triclinic As4Be8Ge7P12Sn (space group P1, No. 1)
functional: r²SCANh
calculated bandgap energy: 1.50 eV

tetradymite-type Sb2SeTe2, start: r²SCAN
functional: GW (G0W0 from r²SCAN)
calculated bandgap energy: 0.42 eV
lab value: band gap = 0.34 eV (296 K, optical transmission)

rhombohedral CuLuO2 (space group R-3m, No. 166)
functional: r²SCAN+rVV10
calculated bandgap energy: 2.75 eV

Zn15RuO12S4 (space group Cm)
functional: hybrid DFT (HSE06)
calculated bandgap energy: 1.12 eV

triclinic Cu8FeGa7O16 (space group P1, No. 1)
functional: hybrid DFT (HSE06)
calculated bandgap energy: 1.16 eV

rhombohedral CMgN2 (space group R-3m, No. 166)
functional: hybrid DFT (HSE06)
calculated bandgap energy: 5.08 eV

tetragonal BiGe2Sr2 (space group P4/mbm, No. 127)
functional: DFT (r2SCAN)
calculated bandgap energy: 0.00 eV

triclinic Bi6MoO12 (space group P1, No. 1)
functional: hybrid DFT (HSE06)
calculated bandgap energy: 2.69 eV

orthorhombic Si4Ti5 (space group Pnma, No. 62)
functional: DFT-PBEsol
calculated bandgap energy: 0.00 eV

monoclinic Nb2SeTe2 (space group C2/m, No. 12)
functional: hybrid DFT (HSE06)
calculated bandgap energy: 0.00 eV

tetragonal CuGaMg2S4 (space group I-42m, No. 121)
functional: hybrid DFT (HSE06)
calculated bandgap energy: 3.01 eV

pyrochlore Hf2La2O7 (space group Fd-3m, No. 227)
functional: PBE0
calculated bandgap energy: 6.69 eV
lab value: Hf2La2O7 (Fd-3m): band gap = 5.6 eV (film, photoconductivity)